DFT results

Compound; Symmetry; Case; experimental value; Functional; Remark; Work function Φ [eV]
PtGa; -; (110) film, about 10 Å thick, with Al for the outermost Ga; -; DFT (PBEsol); -; 4.61
tetragonal Nb2WMo2; I4/mmm, #139; (101) face, film thickness 9.4 Å; -; DFT (PBE); -; 3.56
TaW2C3; P-6m2; (11-20) surface, 7.3 Å film; -; DFT (PBEsol); -; 4.55
HfTiSi4; Amm2; (010) surface, 3.6 Å film; -; DFT-LDA; -; 4.59
hexagonal VSe; P63/mmc, #194; (11-20) face, film thickness 5.5 Å; -; PW91; not the ground state; 4.38
tetragonal Hf3Ge2; P4/mbm, #127; (100) face, film thickness 3.5 Å; -; r2SCAN meta-GGA; -; 3.95
rhombohedral NiAgAl2; R3m, #160; (11-20) face, film thickness 8.6 Å; -; DFT (PBE); -; 4.21
rhombohedral Pd2Cu3; R-3m, #166; (10-11) face, film thickness 4.7 Å; -; DFT (PBE); -; 4.93
V2AlC MAX phase; P63/mmc, #194; (10-10) face, film thickness 5.0 Å; -; r2SCAN meta-GGA; -; 4.32
NiCu3; R-3m; (11-20) surface, 5.0 Å film; -; DFT (PBE); -; 4.23
orthorhombic TiNbSi4; Pmma, #51; (100) face, film thickness 5.4 Å; -; DFT-LDA; -; 4.58
L12 HfRh3; -; (111) face, film thickness 6.8 Å; -; DFT (PBE); -; 4.66
Ta5NbN6; P-62m; (10-10) surface, 13.5 Å film; -; DFT (PBE); -; 4.69
orthorhombic Ta2NbSi6; C222, #21; (001) face, film thickness 6.6 Å; -; DFT (PBEsol); -; 4.27
CoCuAl; F-43m; (110) surface, 3.9 Å film; -; DFT (PBEsol); -; 4.14
rhombohedral graphite (C); -; 2D sheet, 4-layer slab; C (graphene, P63/mmc): work function = 4.6 eV (monolayer); DFT-LDA; doubtful; 4.45
AuBe; P213; (001) surface, 11.6 Å film; -; RPBE; -; 4.01
trigonal TiMoN2; P-3m1, #164; (10-10) face, film thickness 9.8 Å; -; DFT-LDA; -; 4.63
MnP-type PtGe; Pnma, #62; (001) face, film thickness 6.0 Å; -; AM05; -; 4.58
Sn; -; (110) thin film, with a thickness of about 10 Å; -; DFT (PBE); -; 4.02
orthorhombic RuOCl2; Immm, #71; 2D sheet, 3-layer slab; -; DFT-LDA; -; 5.93
tetragonal Ti2CTe2; I4/mmm, #139; 2D sheet, 2-layer slab; -; r²SCAN+rVV10; -; 4.64
TiSi2-type TiGe2; -; (100) face, film thickness 5.0 Å; -; DFT-LDA; -; 4.26
orthorhombic Ti3MoN2; Imm2, #44; (100) face, film thickness 6.2 Å; -; DFT-LDA; -; 3.86